Computed values

Formula  Symmetry  System  Method  Remark  Result  experiment
CdI2-type hafnium(IV) selenide  -  nanosheet, 4L  PBE+D3(BJ)  -  conduction band minimum below the vacuum level 5.1 eV  -
tantalum monoarsenide (TaAs)  #109  -  DFT-r2SCAN  -  mean atomic volume 17 Å3/atom  -
CN₃Ti₈  #21  -  DFT-PBEsol  -  mean atomic volume 13 Å3/atom  -
Ba-122 (barium iron arsenide)  -  (101) face, film 11.4 angstroms in thickness  DFT-PBE  doubtful  work function φ 4.1 eV  BaFe2As2 (122-type iron arsenide, I4/mmm): work function = 1.8 eV ((001) face, photoemission spectroscopy)
rhombohedral cesium trichlorogermanate  -  -  DFT-PBE  -  heat of formation -1.4 eV atom⁻¹  -
GST-124 (GeSb₂Te₄)  #166  substitutional silicon impurity at the antimony site, 1 out of 8  DFT-PBE  -  DOS near EF (about ±0.4 eV) 0.402 states/eV per atom  -
Pb₃Se₂Te(010) slab  #11  film 4.4 angstroms in thickness  DFT-PBEsol  -  calculated band-gap energy 1.3 eV  -
GeSi₅  #12  -  PET-OMAD-S (machine-learned potential)  -  VRH shear modulus G 48.49 GPa; modulus of elasticity (Hill average) 122.0 GPa; isotropic Poisson ratio (VRH) 0.258; hardness (Vickers, empirical estimate) 7.323 GPa; speed of sound (longitudinal, polycrystalline) 7.177 km s⁻¹; vt (polycrystal) 4.098 km s⁻¹  -